First-principles data

Formula & Symmetry & System & Theory & Theoretical band gap [eV] & experiment \\
\hline
NbTaS₅ & Pm & - & r2SCAN+rVV10 & 0.00 & - \\
ZrSi₅C₆ & P3m1 & - & GW (G0W0 from PBE) & 1.44 & - \\
Pb₂Se₂VO₈Cl & P2₁ & - & r2SCAN & 1.54 & Pb2Se2VO8Cl (monoclinic): band gap = 2.41 eV \\
Zn₂AsI & R3m & ε_biax = -1% in the (0001) plane & HSE06@PBE & 1.25 & - \\
Y₂O₂Se & P-3m1 & uniaxially strained by -1% along [0001] & HSE06@PBE & 3.28 & - \\
HfWSi₂O₈ & Imm2 & ε_biax = +2% in the (001) plane & HSE06@PBE & 1.33 & - \\
YNa₃Cl₆ & R-3 & - & PBE0@PBE & 7.76 & - \\
RuVO₄ & Cmmm & ε_biax = +1% in the (001) plane & PBEsol+U & 0.00 & - \\
ZnLiP & F-43m & uniaxially strained by +0.75% along [110] & GW (G0W0 from PBE) & 1.75 & unstrained ZnLiP (half-Heusler, F-43m): band gap = 2.04 eV \\
SnSi₃C₂Ge₂ & Pm & - & rSCAN & 0.00 & - \\
wurtzite GaN & P63mc & - & r2SCAN & 2.30 & band gap = 3.4 eV (wurtzite, optical) \\
PtZrP₂Br₂ & Pm & - & r2SCAN+rVV10 & 0.00 & - \\
Sn2HfS6 & P-3m1 & - & HSE06@PBE & 2.09 & - \\
TlCu4Se3 & P4/mmm & -1% uniaxial strain along [001] & PBE & 0.00 & - \\
AgK₅S₃ & P-62m & - & LDA & 1.04 & - \\
sidorenkite (MnNa₃CPO₇) & - & - & mBJ & 4.82 & - \\